Calculated properties

GFN1-xTB (tight binding) predicts that Si$_{5}$CGe$_{4}$ (space group Imm2) has a shear modulus (Hill average) of 43.55 GPa, a Young's modulus (Hill average) of 111.9 GPa, a Poisson's ratio (Hill average) of 0.285, a Vickers hardness (empirical estimate) of 6.576 GPa, a longitudinal speed of sound in a polycrystal of 6.287 km/s and a transverse speed of sound in a polycrystal of 3.447 km/s.

Stillinger-Weber (force field) predicts that Hg$_{2}$ZnS$_{2}$Se (space group Cm) has a shear modulus (Hill average) of 23.49 GPa, a Young's modulus (Hill average) of 63.00 GPa, a Poisson's ratio (Hill average) of 0.341, a longitudinal speed of sound in a polycrystal of 3.738 km/s, a transverse speed of sound in a polycrystal of 1.837 km/s and an elastic Debye temperature of 212.2 K.

PET-OMat-S (machine-learned potential) predicts that InBSb$_{2}$ (space group P3m1) has a shear modulus (Hill average) of 16.20 GPa, a Young's modulus (Hill average) of 43.69 GPa, an elastic constant C11 of 60.71 GPa, an elastic constant C12 of 28.12 GPa, an elastic constant C13 of 50.82 GPa and an elastic constant C33 of 93.54 GPa.

MACE-MPA-0 (machine-learned potential) gives HfMo$_{2}$C$_{2}$Si (space group P3m1) a shear modulus (Hill average) of 84.03 GPa, a Young's modulus (Hill average) of 220.4 GPa, an elastic constant C11 of 329.6 GPa, an elastic constant C12 of 144.8 GPa, an elastic constant C13 of 140.3 GPa and an elastic constant C33 of 257.2 GPa.

SevenNet-0 (machine-learned potential) gives simple cubic elemental tin a shear modulus (Hill average) of 17.61 GPa, a Young's modulus (Hill average) of 45.80 GPa, an elastic constant C11 of 99.44 GPa, an elastic constant C12 of 7.60 GPa, an elastic constant C44 of 8.06 GPa and a Poisson's ratio (Hill average) of 0.300. Measurements on Sn (I41/amd) find a Young's modulus of 50 GPa. Measurements on Sn (beta (white tin), I41/amd) find a Poisson's ratio of 0.33. Measurements on Sn (tetragonal, I41/amd) find a shear modulus of 18.4 GPa.

r2SCAN+rVV10 gives manganese dichloride (space group C2/m) a shear modulus (Hill average) of 12.70 GPa, a Young's modulus (Hill average) of 32.47 GPa, a largest spin moment on one atom of 4.438 μB and a Poisson's ratio (Hill average) of 0.278.

PET-MAD-S 1.6 (machine-learned potential) gives K$_{2}$WAgCl$_{6}$ (space group Fm$\bar{3}$m) a shear modulus (Hill average) of 9.92 GPa, a Young's modulus (Hill average) of 26.97 GPa, an elastic constant C11 of 56.54 GPa, an elastic constant C12 of 19.68 GPa and an elastic constant C44 of 6.38 GPa.

SevenNet-0 (machine-learned potential) gives PbZn$_{2}$SeTe$_{2}$ (space group Cm) a shear modulus (Hill average) of 7.92 GPa, a Young's modulus (Hill average) of 21.61 GPa, a Poisson's ratio (Hill average) of 0.364, a longitudinal speed of sound in a polycrystal of 2.523 km/s, a transverse speed of sound in a polycrystal of 1.166 km/s and an elastic Debye temperature of 123.2 K.

PET-OMat-S (machine-learned potential) predicts that InTlNSb (space group P3m1) has a shear modulus (Hill average) of 5.65 GPa, a Young's modulus (Hill average) of 16.20 GPa, an elastic constant C11 of 77.70 GPa, an elastic constant C12 of 50.26 GPa, an elastic constant C13 of 21.24 GPa and an elastic constant C33 of 47.02 GPa.

MACE-MPA-0 (machine-learned potential) predicts that ordered Si$_{0.5}$Ge$_{0.5}$ (space group Pmm2) has a shear modulus (Hill average) of 43.64 GPa and a Young's modulus (Hill average) of 110.2 GPa.

PBEsol gives ordered In$_{0.75}$Ga$_{0.25}$P (space group Pmm2) a shear modulus (Hill average) of 36.16 GPa, a Young's modulus (Hill average) of 92.59 GPa, a Poisson's ratio (Hill average) of 0.280, a Vickers hardness (empirical estimate) of 5.459 GPa and a longitudinal speed of sound in a polycrystal of 5.043 km/s.

MACE-MPA-0+D3(BJ) (machine-learned potential) gives CsAgO (space group Cmcm) a shear modulus (Hill average) of 7.00 GPa, a Young's modulus (Hill average) of 19.15 GPa, a Poisson's ratio (Hill average) of 0.367, a longitudinal speed of sound in a polycrystal of 2.631 km/s, a transverse speed of sound in a polycrystal of 1.205 km/s and an elastic Debye temperature of 130.9 K.

MACE-MPA-0 (machine-learned potential) gives HfGeSiN$_{4}$ (space group Pm) a shear modulus (Hill average) of 29.42 GPa, a Young's modulus (Hill average) of 82.61 GPa, a Poisson's ratio (Hill average) of 0.404, a longitudinal speed of sound in a polycrystal of 5.518 km/s, a transverse speed of sound in a polycrystal of 2.214 km/s and an elastic Debye temperature of 315.5 K.

MACE-MPA-0 (machine-learned potential) gives ordered AlAs$_{0.75}$Sb$_{0.25}$ (space group Cm) a shear modulus (Hill average) of 31.75 GPa and a Young's modulus (Hill average) of 82.94 GPa.

PET-MAD-S 1.6 (machine-learned potential) gives Hf$_{5}$CN$_{4}$ (space group R$\bar{3}$m) a shear modulus (Hill average) of 142.5 GPa, a Young's modulus (Hill average) of 352.9 GPa, an elastic constant C11 of 405.9 GPa, an elastic constant C12 of 117.5 GPa, an elastic constant C13 of 152.4 GPa and an elastic constant C33 of 363.8 GPa.

PET-OMat-S (machine-learned potential) predicts that FePtPdNi (space group P2/m) has a shear modulus (Hill average) of 97.89 GPa, a Young's modulus (Hill average) of 257.9 GPa, a Poisson's ratio (Hill average) of 0.317, a longitudinal speed of sound in a polycrystal of 5.272 km/s, a transverse speed of sound in a polycrystal of 2.729 km/s and an elastic Debye temperature of 385.4 K.

SevenNet-l3i5 (machine-learned potential) gives WNbMo$_{2}$ (space group P2/m) a shear modulus (Hill average) of 54.86 GPa, a Young's modulus (Hill average) of 153.2 GPa, a Poisson's ratio (Hill average) of 0.396, a longitudinal speed of sound in a polycrystal of 5.198 km/s, a transverse speed of sound in a polycrystal of 2.157 km/s and an elastic Debye temperature of 285.4 K.

SevenNet-l3i5 (machine-learned potential) gives CrMnB8 (space group P2/m) a shear modulus (Hill average) of 134.5 GPa and a Young's modulus (Hill average) of 330.5 GPa.

SevenNet-0+D3(BJ) (machine-learned potential) predicts that InGaAlN$_{3}$ (space group Cc) has a shear modulus (Hill average) of 82.93 GPa, a Young's modulus (Hill average) of 215.0 GPa, a Poisson's ratio (Hill average) of 0.296, a Vickers hardness (empirical estimate) of 12.52 GPa, a longitudinal speed of sound in a polycrystal of 7.088 km/s and a transverse speed of sound in a polycrystal of 3.815 km/s.

MACE-MPA-0 (machine-learned potential) predicts that CsRu$_{2}$O$_{6}$ (space group Fd$\bar{3}$m) has a shear modulus (Hill average) of 52.71 GPa, a Young's modulus (Hill average) of 135.4 GPa, an elastic constant C11 of 160.5 GPa, an elastic constant C12 of 77.10 GPa, an elastic constant C44 of 61.63 GPa and a Poisson's ratio (Hill average) of 0.285.

PBE+D3(BJ) predicts that AlBNAs (space group P$\bar{6}$m2) has a shear modulus (Hill average) of 46.05 GPa, a Young's modulus (Hill average) of 116.0 GPa, an elastic constant C11 of 400.5 GPa, an elastic constant C12 of 144.2 GPa and an elastic constant C13 of 5.24 GPa.

MACE-MPA-0 (machine-learned potential) gives RhCuAl4 (space group P4/mmm) a shear modulus (Hill average) of 53.32 GPa, a Young's modulus (Hill average) of 137.8 GPa, an elastic constant C11 of 205.2 GPa, an elastic constant C12 of 42.24 GPa, an elastic constant C13 of 66.92 GPa and an elastic constant C33 of 241.0 GPa.

MACE-MPA-0 (machine-learned potential) gives LaPbAlNbO6 (space group F-43m) a shear modulus (Hill average) of 58.78 GPa, a Young's modulus (Hill average) of 159.9 GPa, an elastic constant C11 of 291.3 GPa, an elastic constant C12 of 140.4 GPa, an elastic constant C44 of 49.69 GPa and a Poisson's ratio (Hill average) of 0.360.

MACE-MPA-0 (machine-learned potential) gives Ga4SbAs3 (space group P-43m) (on the lattice of In4SbAs3) a shear modulus (Hill average) of 24.42 GPa, a Young's modulus (Hill average) of 51.97 GPa, an elastic constant C11 of 44.96 GPa, an elastic constant C12 of 7.34 GPa, an elastic constant C44 of 29.07 GPa and a Poisson's ratio (Hill average) of 0.064.

PBEsol gives MgCdZnO3 (space group P3m1) a shear modulus (Hill average) of 28.95 GPa, a Young's modulus (Hill average) of 80.35 GPa, an elastic constant C11 of 164.4 GPa, an elastic constant C12 of 89.71 GPa and an elastic constant C13 of 87.95 GPa.

LDA predicts that Ba2SbTaO6 (space group Fm-3m) has a shear modulus (Hill average) of 63.11 GPa, a Young's modulus (Hill average) of 166.4 GPa, an elastic constant C11 of 278.9 GPa, an elastic constant C12 of 90.14 GPa and an elastic constant C44 of 47.96 GPa.

GFN1-xTB (tight binding) predicts that WMoS4 (space group P-6m2) (remark: doubtful: it relaxed to a cell whose proportions differ from the given one's by over 8%) has a shear modulus (Hill average) of 30.97 GPa, a Young's modulus (Hill average) of 79.17 GPa, an elastic constant C11 of 177.5 GPa, an elastic constant C12 of 40.66 GPa and an elastic constant C13 of 13.63 GPa.

MACE-MPA-0 (machine-learned potential) gives PbSi$_{6}$C$_{7}$ (space group R3m) a shear modulus (Hill average) of 125.6 GPa, a Young's modulus (Hill average) of 313.5 GPa, an elastic constant C11 of 379.2 GPa, an elastic constant C12 of 117.5 GPa, an elastic constant C13 of 105.9 GPa and an elastic constant C33 of 455.5 GPa.

SevenNet-l3i5 (machine-learned potential) predicts that Mg2Cd2Se3Te (space group Pmm2) has a shear modulus (Hill average) of 14.78 GPa, a Young's modulus (Hill average) of 39.55 GPa, a Poisson's ratio (Hill average) of 0.338, a longitudinal speed of sound in a polycrystal of 3.702 km/s, a transverse speed of sound in a polycrystal of 1.831 km/s and an elastic Debye temperature of 196.8 K.

rev-vdW-DF2 predicts that SrZrN$_{2}$ (space group R$\bar{3}$m) has a shear modulus (Hill average) of 112.6 GPa, a Young's modulus (Hill average) of 271.5 GPa, an elastic constant C11 of 309.9 GPa, an elastic constant C12 of 77.97 GPa and an elastic constant C13 of 68.81 GPa.

PET-OMat-S (machine-learned potential) gives IrNi (space group P4/mmm) (constrained to the CoNi lattice) a shear modulus (Hill average) of 233.1 GPa, a Young's modulus (Hill average) of 618.2 GPa, an elastic constant C11 of 1061 GPa, an elastic constant C12 of 394.0 GPa, an elastic constant C13 of 459.1 GPa and an elastic constant C33 of 683.3 GPa.

PET-OMat-S (machine-learned potential) gives CuAsTe$_{2}$ (space group P$\bar{4}$m2) a shear modulus (Hill average) of 6.45 GPa, a Young's modulus (Hill average) of 18.28 GPa, an elastic constant C11 of 79.42 GPa, an elastic constant C12 of 58.98 GPa, an elastic constant C13 of 28.41 GPa and an elastic constant C33 of 26.75 GPa.